Calculated properties

r2SCAN gives CuCo$_{8}$ (space group I4/mmm) a shear modulus of elasticity of 92 GPa and a Young's modulus of elasticity of 240 GPa.
r2SCAN predicts that Th4PdAg (space group I422) has a shear modulus of elasticity of 23 GPa and a Young's modulus of elasticity of 62 GPa.
r2SCAN predicts that FeTi$_{2}$Hf$_{8}$Sb$_{5}$ (space group I422) has a shear modulus of elasticity of 65 GPa and a Young's modulus of elasticity of 167 GPa.
r2SCAN gives V$_{5}$Se$_{4}$ (space group C2/m) a shear modulus of elasticity of 42 GPa and a Young's modulus of elasticity of 102 GPa.
r2SCAN+D4 predicts that Pa$_{2}$CCl$_{2}$ (space group R$\bar{3}$m) has a shear modulus of elasticity of 21 GPa and a Young's modulus of elasticity of 54 GPa.
r2SCAN+rVV10 predicts that PdSeO4 (space group C2/c) has a shear modulus of elasticity of 17 GPa and a Young's modulus of elasticity of 43 GPa.
r2SCAN+U gives WLaO$_{4}$ (space group P2/c) a shear modulus of elasticity of 56 GPa and a Young's modulus of elasticity of 149 GPa.
r2SCAN+rVV10 gives Bi$_{8}$Pd$_{3}$La$_{4}$ (space group P$\bar{4}$m2) a shear modulus of elasticity of 24 GPa and a Young's modulus of elasticity of 64 GPa.
r2SCAN gives B2 RuV a shear modulus of elasticity of 101 GPa and a Young's modulus of elasticity of 266 GPa.
r2SCAN gives CuSbS (space group Pnma) a shear modulus of elasticity of 27 GPa and a Young's modulus of elasticity of 71 GPa.
r2SCAN predicts that Mo$_{5}$Nb$_{2}$Ti$_{5}$ (space group C2/m) has a shear modulus of elasticity of 53 GPa and a Young's modulus of elasticity of 146 GPa.
r2SCAN gives Pd$_{9}$LaBa$_{2}$ (space group R$\bar{3}$m) a shear modulus of elasticity of 32 GPa and a Young's modulus of elasticity of 87 GPa.
r2SCAN+rVV10 gives BiPd$_{6}$Mn (space group P4/mmm) a shear modulus of elasticity of 49 GPa and a Young's modulus of elasticity of 133 GPa.
r2SCAN gives Ru$_{3}$Nb$_{2}$Ge$_{2}$ (space group R3m) a shear modulus of elasticity of 95 GPa and a Young's modulus of elasticity of 249 GPa.
r2SCAN predicts that LiRhGe (space group P4/nmm) has a shear modulus of elasticity of 32 GPa and a Young's modulus of elasticity of 81 GPa.
r2SCAN predicts that Y12Ag5In (space group Immm) has a shear modulus of elasticity of 22 GPa and a Young's modulus of elasticity of 58 GPa.
r2SCAN+rVV10 predicts that La$_{2}$Si$_{3}$O$_{9}$ (space group P6$_{3}$/m) has a shear modulus of elasticity of 32 GPa and a Young's modulus of elasticity of 83 GPa.
r2SCAN+rVV10 gives TlZnAsO4 (space group P21) a shear modulus of elasticity of 18 GPa and a Young's modulus of elasticity of 47 GPa.
r2SCAN+rVV10 predicts that Zn$_{2}$CdO$_{3}$ (space group Cc) has a shear modulus of elasticity of 28 GPa and a Young's modulus of elasticity of 79 GPa.
r2SCAN gives Zr$_{7}$O$_{11}$N$_{2}$ (space group P1) a shear modulus of elasticity of 95 GPa and a Young's modulus of elasticity of 246 GPa.
r2SCAN+rVV10 predicts that CaAuBi (space group F-43m) has a shear modulus of elasticity of 29 GPa and a Young's modulus of elasticity of 75 GPa.
r2SCAN gives Ni$_{7}$Si (space group Fm$\bar{3}$m) a shear modulus of elasticity of 108 GPa and a Young's modulus of elasticity of 279 GPa.
r2SCAN+rVV10 predicts that gallium bismuthide (GaBi) (space group P4/nmm) has a shear modulus of elasticity of 10 GPa and a Young's modulus of elasticity of 27 GPa.
r2SCAN+U+rVV10 predicts that NiGd$_{2}$BaO$_{5}$ (space group Immm) has a shear modulus of elasticity of 73 GPa and a Young's modulus of elasticity of 187 GPa.
r2SCAN+rVV10 predicts that BaMgTe2 (space group Pnma) has a shear modulus of elasticity of 19 GPa and a Young's modulus of elasticity of 47 GPa.
Experimentally, TiN (Fm-3m) has a shear modulus of 192 GPa (cubic) and a Young's modulus of 450 GPa (298 K). r2SCAN predicts that rock-salt titanium mononitride has a shear modulus of elasticity of 202 GPa and a Young's modulus of elasticity of 495 GPa.
r2SCAN+rVV10 predicts that Bi$_{3}$O$_{3}$S (space group R$\bar{3}$) has a shear modulus of elasticity of 29 GPa and a Young's modulus of elasticity of 70 GPa.
r2SCAN predicts that Sn$_{16}$Cu$_{19}$ (space group P1) has a shear modulus of elasticity of 43 GPa and a Young's modulus of elasticity of 111 GPa.
r2SCAN predicts that CdAsP (space group Pna2$_{1}$) has a shear modulus of elasticity of 26 GPa and a Young's modulus of elasticity of 67 GPa.
r2SCAN predicts that Tb$_{2}$BaO$_{4}$ (space group Pnma) has a shear modulus of elasticity of 62 GPa and a Young's modulus of elasticity of 161 GPa.
r2SCAN+rVV10 predicts that MgIn3 (space group Pm-3m) has a shear modulus of elasticity of 12.3 GPa and a Young's modulus of elasticity of 34 GPa.
Experimentally, Lu2SiO5 (C2/c) has a shear modulus of 71 GPa (polycrystal, 295 K, impulse excitation) and a Young's modulus of 176 GPa (polycrystal, 295 K, impulse excitation). r2SCAN+rVV10 gives Lu2SiO5 (space group P21/c) a shear modulus of elasticity of 54 GPa and a Young's modulus of elasticity of 142 GPa.